Simulation summary

Formula  Space group  Case  experiment  Theory  Remark  Work function [eV]
LaScTe  -  (100) film, slab thickness of about 9 Å, surface indexed in the ordered cell  -  DFT-PBE  -  3.1
WC-type TaN(11-20)  -  8.9 Å thick layer  TaN (phase not stated): work function = 4.3 eV (film, approximate, gate metal)  WC  -  4.2
ordered Ga0.25Al0.75  -  (100) film, slab thickness ca. 13 Å, Miller indices {211} in the underlying cubic lattice, In substitution at the outermost Ga positions  -  DFT-PBEsol  -  4.0
HfSnS3Se  Cm  sheet, 1-layer  -  DFT (LDA)  doubtful  6.4
Ta6C2N(11-20)  P312  10.8 Å thick layer  -  DFT (r2SCAN)  -  3.6
Nb(111)  -  8.5 Å thick layer  work function = 4.08 eV ((111) face)  DFT-PBE  -  3.9
LaNiSi(100)  I4_1md  10.5 Å thick layer  -  RPBE  -  3.3
PaC2  I4/mmm  (001) surface, 15.2 Å film  -  DFT (r2SCAN)  -  4.4
WGeSi(110)  I4mm  9.2 Å thick layer  -  DFT-PBE  -  4.2
Tl2CO(11-20)  P3m1  5.8 Å thick layer  -  DFT-PBE  doubtful  4.9
SiC(11-20)  P3m1  9.3 Å thick layer  SiC (phase not stated): work function = 3.5 eV (thermionic emission)  DFT-PBEsol  -  4.8
Ag(001)  -  12.4 Å thick layer  work function = 4.64 eV (fcc, single crystal, (001) face)  DFT (r2SCAN)  -  4.2
Th2Ag(101)  I4/mcm  6.8 Å thick layer  -  DFT-PBEsol  -  3.4
dhcp Al(0001)  -  4.7 Å thick layer  Al (Fm-3m): work function = 4.2 eV (average value)  DFT-PBE  -  4.3
ordered Zr0.5Ti0.5Si(100)  Pmn2_1  5.6 Å thick layer  -  DFT-PBE  -  3.9
C54 TiGe2(010)  -  10.8 Å thick layer  -  DFT-PBE  -  4.5